Calculated properties

A (110)-oriented surface of RhCoAl2 intermetallic in P4/mmm, No. 123 (slab thickness = 8.3 Å) was studied in SevenNet-l3i5 (machine-learned potential), where its surface energy equals 1.71 J/m^2.
Within DFT-LDA, cadmium lead chloride (CdPb2Cl6) in P-31m, No. 162 is found to have a C33 of 47.96 GPa, a C44 of 22.23 GPa, a highest Γ-point phonon frequency of the simulation cell of 278.9 1/cm, a ν_VRH of 0.399, a longitudinal sound speed in the polycrystalline material of 3.531 km/s and a speed of sound (shear waves, polycrystal) of 1.448 km/s.
The (110) surface of orthorhombic tridymite (SiO2) in C2221 (4.4 Å film) was studied in HSE06@PBE, where its CBM depth below vacuum equals 2.33 eV. In the lab, SiO2 (amorphous) shows an electron affinity of 0.9 eV (298 K).
indium aluminum phosphide (InAlP2) in Pmn21, No. 31 was studied in WC, where its volume equals 23.1 Å^3/atom.
Within DFT-LDA, a neutral Zn vacancy (VZn) (site 3 of 5) in cadmium zinc sulfide (CdZn5S6) in P3m1, No. 156 (simulation box of 48 atoms) (remark: doubtful: the moment doesn't fit the electron count, so bands are partly filled on this k-mesh) is found to have a total spin moment per cell of 0.669 μB and a maximum site-projected spin moment of 0.112 μB.
Within PET-OMat-S (machine-learned potential), lead titanium telluride (PbTiTe3) in R3m, No. 160 (remark: doubtful: it includes the strain energy of another functional's geometry) is found to have an E_form of -0.46 eV/atom.
α-AgF2 in Pbca was studied in r2SCAN+D3(BJ), where its lattice parameter along the a axis equals 5.206 Å, its unit-cell parameter b equals 5.645 Å, its unit cell dimension c equals 5.564 Å, its mass density equals 5.926 g cm⁻³, its average nearest-neighbour interatomic distance equals 2.085 Å and its average interlayer distance d equals 2.782 Å. Experimentally, it has a = 5.568, b = 5.831, c = 5.101 Å (orthorhombic Pbca, single crystal, single-crystal X-ray diffraction, on the paper's own axes) and a density of 5.942 g/cm³ (orthorhombic).
Within DFT-LDA, a neutral Mg vacancy (VMg) (site 1 of 2) in Mg2BiSb3O12 in Cmm2, No. 35 (simulation box of 36 atoms) (remark: doubtful: the moment doesn't fit the electron count, so bands are partly filled on this k-mesh) is found to have a total spin moment per cell of 1.053 μB and a maximum site-projected spin moment of 0.428 μB.
Within PBE+D3, a (100)-oriented surface of gallium aluminum phosphide (Ga2AlP3) in I-4m2, No. 119 (slab thickness = 7.7 Å) (remark: doubtful: it includes the strain energy of another functional's geometry) is found to have a surface energy of 1.01 J/m^2.
monoclinic wolframite ScNbO4 was studied in DFT (PBEsol) (remark: doubtful: it includes the strain energy of another functional's geometry), where its E_form equals -3.17 eV/atom.
a rock-salt NaH(001) slab (slab thickness = 7.2 Å) was studied in WC (remark: doubtful: it includes the strain energy of another functional's geometry), where its surface energy equals 0.22 J/m^2.
Neutral interstitial H (H_i) in indium gallium nitride (In5GaN6) in P3m1, No. 156 (simulation box of 36 atoms) was studied in DFT (PBE), where its maximum atomic displacement in the host lattice equals 0.573 Å.
The (11-20) surface of NiAl in R-3m (4.1 Å film) was studied in DFT (PBEsol), where its surface energy equals 2.02 J/m^2.
Within HSE06@PBE, a two-dimensional structure of hafnium zirconium selenide (HfZr2Se6) in R-3, No. 148 (4L) is found to have a theoretical Eg of 1.26 eV.
Within SevenNet-0 (machine-learned potential), Rh3Co2Ni in R32 is found to have a volume of 12.7 Å^3/atom.
Within vdW-DF-cx, CoPtNi in P2/m is found to have a near-Fermi-level density of states (DOS, window half-width ≈ 0.2 eV) of 1.192 states/eV per atom, a spin polarization near EF of -61.23 % and a maximum site-projected spin moment of 1.823 μB.